Calculated properties

Q: What does PBEsol give for a Mo atom occupying an Os lattice site (Mo_Os) in Gd1 Os2 Si2 (I4/mmm) (1 in 10)?
A: The substitution energy E_sub is 0.94 eV.

Q: What does PBEsol+U give for a Pb atom occupying a Sn lattice site (Pb_Sn) in orthorhombic Cd2SnO4 (1 in 4)?
A: The calculated largest gap near E_F is 0.279 eV and the calculated electronic gap between occupied and empty levels is 0.279 eV.

Q: What does BEEF-vdW give for a neutral Ir-on-Co antisite (Ir_Co) in Co1 Ir1 W2 (P4/mmm) (32-atom cell)?
A: The mean density of states in a window of roughly ±0.4 eV centred on E_F is 0.608 states/eV per atom.

Q: What does PBEsol give for a (110) slab of Fe1 Ru1 Sc1 Zr1 (F-43m) (8.9 Å film)?
A: The mean density of states in a window of roughly ±0.2 eV centred on E_F is 1.102 states/eV per atom, the spin polarization P close to the Fermi level is -36.04 % and the largest on-site spin moment is 1.993 μB.

Task: estimate the PET-MAD-S 1.6 (machine-learned potential) result for a neutral Sr vacancy (14-fold site) in Sr3CaZn2 (P4/mmm) (24-atom cell, from the pure elements).
Answer: E_f 2.06 eV

Task: estimate the SevenNet-l3i5+D3(BJ) (machine-learned potential) result for As1 Hf2 S7 Ti1 Zr1 (P1) (close pair) (remark: doubtful).
Answer: pair interaction energy E_int (negative values indicate attraction) -0.824 eV

Task: estimate the LDA result for N1 Ti3 Zn2 (P4_132) (remark: doubtful: it includes the strain energy of another functional's geometry).
Answer: formation energy -0.95 eV/atom

Q: What does HSE06+D3 give for P1 Pd1 S1 (Pbcn)?
A: The lattice parameter a is 13.64 Å, the unit-cell edge length b is 5.646 Å, the unit cell dimension c is 5.667 Å, the calculated density is 5.156 g/cm3, the mean nearest-neighbour (NN) spacing is 2.160 Å and the mean interlayer distance is 6.822 Å.
As measured, P1 Pd1 S1 (Pbcn) has a = 13.304, b = 5.678, c = 5.693 Å (on the paper's own axes) and a density of 5.23 g/cm³ (P1 Pd1 S1 type, 298 K, X-ray density).

Q: What does PBEsol give for Ba2 Hg1 Sb2 (Cmc2_1)?
A: The lowest q = 0 optical phonon frequency ν_opt (minus sign if imaginary) is 35.03 cm^-1.

Task: estimate the optPBE-vdW result for a (100) slab of S1 Se2 Te2 Zn5 (I-4m2) (8.2 Å film).
Answer: CBM depth below vacuum 3.96 eV

Task: estimate the HSE03 result for an In atom occupying a Zn lattice site (In_Zn) in Zn1 Zr5 (P4/mmm) (11.1% In).
Answer: mean density of states in a window of roughly ±0.4 eV centred on E_F 1.016 states/eV per atom

Q: What does PBEsol give for a (101) thin film of Co2 Mo1 Ti3 (about 9 Å thick ({310} on the underlying cubic axes), with Ir for the outermost Co)?
A: The mean density of states in a window of roughly ±0.2 eV centred on E_F is 1.044 states/eV per atom, the spin polarization P close to the Fermi level is 8.62 % and the largest on-site spin moment is 0.749 μB.